First-principles data

formula & symmetry & case & functional & remark & result & experimental value \\
\hline
W2Hf3C5 & R-3m, No. 166 & fixed W2Ti3C5 cell & r²SCAN & - & avg. NN distance r_NN 2.160 Å; average nearest-neighbor distance at the 6-coordinate Hf site 2.200 Å & - \\
Zr3Pt2Si4 & C2/m, No. 12 & biaxially strained by +1.5% in the (010) plane & PBEsol & - & density of states N(E) averaged over approximately E_F ± 0.2 eV 0.300 states/eV per atom; energy difference ΔE with respect to the unstrained lattice 5.351 meV atom⁻¹; mean biaxial stress (tension positive) 3.318 GPa & - \\
InGa3N3Sb & Cm & -2.4% biaxial strain in the (001) plane & PBEsol & doubtful & energy difference ΔE with respect to the unstrained lattice 5.877 meV atom⁻¹ & - \\
inverse Heusler Fe2CoGe & - & uniaxial ε_[001] = +2%, ε_⊥ = 0 & PBEsol & - & avg. NN distance r_NN 2.455 Å; minimum first-shell distance around Co 2.455 Å; longest center-to-vertex distance in the Co coordination polyhedron 2.455 Å & - \\
ScGaInYN4 & Pm, No. 6 & - & PET-OMat-S (machine-learned potential) & - & volume per atom 15.1 Å^3/atom & - \\
CsGeO6Cl & P312 & -0.8% uniaxial strain along [11-20] & mBEEF & - & electron effective mass 0.75 m_e & - \\
C2F6Se & P21/m & at 3 GPa & HSE06+D3 & doubtful: two programs disagree under rev-vdW-DF2 & volume per atom 12.5 Å^3/atom & - \\
Pb3Hg3S2Te4 & P4mm, No. 99 & - & r²SCAN & - & formation energy per atom -0.25 eV per atom & - \\
KYbO2 & R-3m, No. 166 & - & mBJ & - & electron effective mass 0.75 m_e & - \\
wurtzite zinc telluride & P6_3mc, No. 186 & - & Stillinger-Weber (force field) & - & Voigt–Reuss–Hill shear modulus 20.11 GPa; Hill Young's modulus E_H 53.35 GPa; elastic stiffness c11 79.43 GPa; elastic stiffness c12 38.49 GPa; elastic stiffness c13 35.94 GPa; elastic stiffness c33 81.79 GPa & ZnTe (F-43m): shear modulus = 23.5 GPa, Young's modulus = 61.1 GPa \\
HfZr2TiO8 & C222, No. 21 & biaxially strained by +3% in the (010) plane & LDA & - & calculated minimum direct band gap 2.649 eV & - \\
TiAlRu & Pmma, No. 51 & - & PBEsol & - & Debye characteristic temperature from elastic data 426.9 K & - \\
LaCrSi & P4/nmm, No. 129 & - & MACE-MPA-0 (machine-learned potential) & - & K_0 55 GPa & - \\
Ag2HgGeS4 & I-42m & - & SCAN & - & volume per atom 22.9 Å^3/atom & - \\
C12H4Br4O2 & P2_1/c, No. 14 & under 4 GPa pressure & r2SCAN+D3(BJ) & without LO-TO splitting & top zone-centre optical mode 3236 cm-1 & - \\
NaSeO2F & P2_1/m, No. 11 & - & SevenNet-0 (machine-learned potential) & - & volume per atom 16.1 Å^3/atom & - \\
ZrNi2Ge & P6_3/mmc, No. 194 & biaxially strained by +1.6% in the (0001) plane & SevenNet-0 (machine-learned potential) & - & energy difference ΔE with respect to the unstrained lattice 5.344 meV atom⁻¹; mean biaxial stress (tension positive) 3.612 GPa & - \\
Ca2HgO3 & P-3m1, No. 164 & - & HSE06 & - & calculated minimum direct band gap 2.832 eV; directionally averaged hole effective mass (harmonic mean) 0.783 m_e & - \\
La8Pt2Se2TeS3 & C2/m & - & HISS & - & density of states N(E) averaged over approximately E_F ± 0.4 eV 0.498 states/eV per atom & - \\
HfPd2In & P4/mmm, No. 123 & biaxially strained by +1.6% in the (001) plane, cell otherwise fixed & MS-B86bl & - & density of states N(E) averaged over approximately E_F ± 0.2 eV 0.493 states/eV per atom; mean magnitude of the group velocity on the Fermi surface 4.168 10⁵ m/s; energy difference ΔE with respect to the unstrained lattice 8.039 meV atom⁻¹; mean biaxial stress (tension positive) 4.398 GPa & - \\
Mn2Ga2Si & P-3m1 & -3% biaxial strain in the (0001) plane, other dimensions held & r²SCAN & doubtful & energy difference ΔE with respect to the unstrained lattice 26.52 meV atom⁻¹; mean biaxial stress (tension positive) -10.59 GPa & - \\
SrMnZnP & P4/nmm & - & HISS & - & density of states N(E) averaged over approximately E_F ± 0.2 eV 0.324 states/eV per atom; electron spin polarization in an energy window around E_F -39.56 %; maximum atom-resolved spin moment 4.418 μ_B & - \\
Ga6S2OSe6 & Imm2, No. 44 & - & SevenNet-0 (machine-learned potential) & - & formation energy per atom -0.72 eV per atom & - \\
CO14 & R-3m & - & r2SCAN+rVV10+SOC & - & calculated band gap 4.57 eV & - \\
BaSrCaLaTe4 & P2/m, No. 10 & - & PBEsol & - & density of states N(E) averaged over approximately E_F ± 0.2 eV 0.323 states/eV per atom; Voigt–Reuss–Hill shear modulus 22.80 GPa; Hill Young's modulus E_H 57.83 GPa; Poisson's ratio from the Hill-averaged bulk and shear moduli 0.268; aggregate compressional wave velocity V_P 3.636 km s⁻¹; aggregate shear-wave velocity V_S 2.047 km s⁻¹ & - \\
Pb2LaNbO6 & C2/m, No. 12 & - & HSE06 & - & calculated minimum direct band gap 3.281 eV; median optical transition energy 7.477 eV & - \\
ZnHgSe2 & P-4m2, No. 115 & - & PBEsol & - & crystal density 6.887 g/cc; avg. NN distance r_NN 2.529 Å; cell length a 4.139 Å; cell length c 11.93 Å; average nearest-neighbor distance at the 4-coordinate Zn site 2.464 Å & - \\
V6CrFe & Cmmm, No. 65 & under 5 GPa pressure & r²SCAN & - & volume per atom 12.2 Å^3/atom & - \\
Ti3GaVSe8 & R3m & - & r²SCAN & doubtful: it includes the strain energy of another functional's geometry & formation energy per atom -1.17 eV per atom & - \\
AgCuZnGeTe4 & I-4, No. 82 & biaxially strained by -2% in the (001) plane & r²SCAN & - & out-of-plane strain normal to (001) 2.437 % & - \\
YTaO4 (yttrium orthotantalate) & P-4m2, No. 115 & - & r²SCAN & - & formation energy per atom -3.37 eV per atom & YTaO4 (M' monoclinic, P2/c): formation enthalpy = -2067 kJ/mol (powder, 298 K, oxide melt solution calorimetry with literature oxide enthalpies) \\
HfPtSe4 & P1, No. 1 & - & MACE-MPA-0+D3(BJ) (machine-learned potential) & - & Voigt–Reuss–Hill shear modulus 17.03 GPa; Hill Young's modulus E_H 44.52 GPa; highest Γ-point phonon frequency of the simulation cell 226.1 cm-1; relative energy E_rel (reference: C2/m ordering) 51.55 meV atom⁻¹; Poisson's ratio from the Hill-averaged bulk and shear moduli 0.307 & - \\